Computed values

Formula, Symmetry, System, Functional, Calculated band-gap energy [eV], expt.
gallium arsenide (GaAs), -, -, r2SCAN, 0.94, band gap 1.4 eV (zincblende)
rhombohedral Bi2Se3, R-3m, -, PBE+D3(BJ), 0.16, "band gap 0.27 eV (tetradymite, 298 K)"
WS2, P63/mmc, "sheet, 4 layers", rev-vdW-DF2, 1.01, "WS2 (monolayer, P63/mmc): optical gap 2.0 eV (monolayer, film, photoluminescence)"
Li2NbBiO6, No. 148, -, HSE06@PBE, 2.85, -
Cd4Se3S, P-43m, -, PBEsol, 0.58, -
Ge3As4, No. 215, -, PBE, 0.17, -
MgCuAl2, Cmcm, "(010) surface, 4.6 Å film", PBEsol, 0.00, -
Pb2SSe(11-20) surface, No. 166, 8.5 Å thick film, LDA, 1.06, "bulk PbS0.5Se0.5 (alloy, Fm-3m): band gap 0.33 eV (300 K)"